Sc-Hf-Zr-Co compound Sc$_{4}$HfZrCo$_{6}$ (I4/mmm) by DFT (PBEsol) → total magnetic moment per atom 0.2 μB per atom
In3TiAl2Sb6 (Pmm2) by r2SCAN meta-GGA (remark: doubtful: the cell isn't fully relaxed) → total magnetic moment per atom 0.1 μB per atom
D03 Fe$_{3}$Si, -2.4% uniaxial strain along [001] by LDA (VWN) → total magnetic moment per atom 1.2 μB per atom [observed: unstrained Fe3Si (D0_3 (AlFe3 type), Fm-3m): saturation moment per atom = 1.21 μB (6.5 K)]
Mn-In compound MnIn (P6/mmm), +1% uniaxial strain along [11-20] by r2SCAN meta-GGA → total magnetic moment per atom 1.8 μB per atom
hexagonal FeGe by WC → total magnetic moment per atom 0.7 μB per atom [observed: FeGe (cubic B20, P213): saturation moment per atom = 0.5 μB]
FeNi5 (P-6m2) by AM05+SOC → total magnetic moment per atom 0.9 μB per atom
manganese boride (MnB$_{2}$) (Cmmm) by r2SCAN+rVV10 (remark: not the ground state) → total magnetic moment per atom 0.9 μB per atom [observed: MnB2 (AlB2 type, P6/mmm): saturation moment per atom = 0.0833 μB (bulk magnetic measurements)]
MnSeF (P3m1), +2.25% shear strain between [11-20] and [1-100] by HSEsol → total magnetic moment per atom 1.3 μB per atom
CrGe (P213), +0.5% biaxial strain in the (001) plane by HISS → total magnetic moment per atom 1.9 μB per atom
francium ruthenium fluoride (FrRuF$_{6}$) (R$\bar{3}$m) by DFT (PBEsol) → total magnetic moment per atom 0.4 μB per atom
PtNi3 (R-3m) by PBEsol+SOC → total magnetic moment per atom 0.6 μB per atom [observed: Ni0.75Pt0.25 (alloy): saturation moment per atom = 0.44 μB]
V-Pd-In compound VPd$_{6}$In (P4/mmm) by HISS → total magnetic moment per atom 0.3 μB per atom
B$_{2}$CoO$_{4}$ (C2/c) by HSE06 hybrid DFT (remark: not the ground state) → total magnetic moment per atom 0.4 μB per atom
FeCoNiZnN (Pmmm) by optB86b-vdW → total magnetic moment per atom 0.6 μB per atom
francium rhodium fluoride (Fr$_{2}$RhF$_{5}$) (P4/mmm) by r2SCAN-L → total magnetic moment per atom 0.0 μB per atom
iron indium boride (Fe$_{2}$InB$_{2}$) (Cmmm), on the lattice of Fe2AlB2 by r2SCAN meta-GGA → total magnetic moment per atom 0.6 μB per atom
Heusler Co2FeIn (Fm-3m) by v2-sregTM → total magnetic moment per atom 1.3 μB per atom
La$_{2}$Mn$_{2}$O$_{3}$S$_{2}$ (I4/mmm), on the lattice of La2Fe2O3S2 by rev-vdW-DF2+SOC → total magnetic moment per atom 0.9 μB per atom
Ca-Co-Pt compound Ca$_{2}$CoPt$_{3}$ (R$\bar{3}$m) by DFT (PBEsol) (remark: not the ground state) → total magnetic moment per atom 0.2 μB per atom
Ti-Ni-Ir-Sn compound TiNiIrSn (I$\bar{4}$m2), on the lattice of TiIrRhSn by r2SCAN+rVV10 → total magnetic moment per atom 0.3 μB per atom
Fe-Co-Mn-Ni compound Fe$_{6}$Co$_{4}$MnNi (C2/m) by DFT-LDA → total magnetic moment per atom 2.1 μB per atom
Ti-Cu-Al compound TiCu$_{3}$Al$_{2}$ (P4/mmm) by HSE06 hybrid DFT → total magnetic moment per atom 0.2 μB per atom
Y2Mn2FeCoGe4 (C222) by optB88-vdW → total magnetic moment per atom 0.6 μB per atom
Pt-Mn compound PtMn (P4/mmm), +0.75% biaxial strain in the (110) plane by DFT (PBEsol) → total magnetic moment per atom 0.0 μB per atom